First-principles data

- BaNbSbO₆ in Cm: MACE-MPA-0+D3(BJ) (machine-learned potential) average volume per atom 16.2 Å³ per atom
- ZrGaAl₂ in I4/mmm: PET-OMat-S (machine-learned potential) average volume per atom 17.7 Å³ per atom
- stannite CZTSe, +2% (110) biaxial strain: PET-OMAD-S (machine-learned potential) average volume per atom 23.2 Å³ per atom [measured: unstrained Cu2ZnSnSe4 (I-42m): volume = 22.93 Å³/atom (diffraction)]
- RhCu in R3̄m: r2SCAN meta-GGA average volume per atom 12.8 Å³ per atom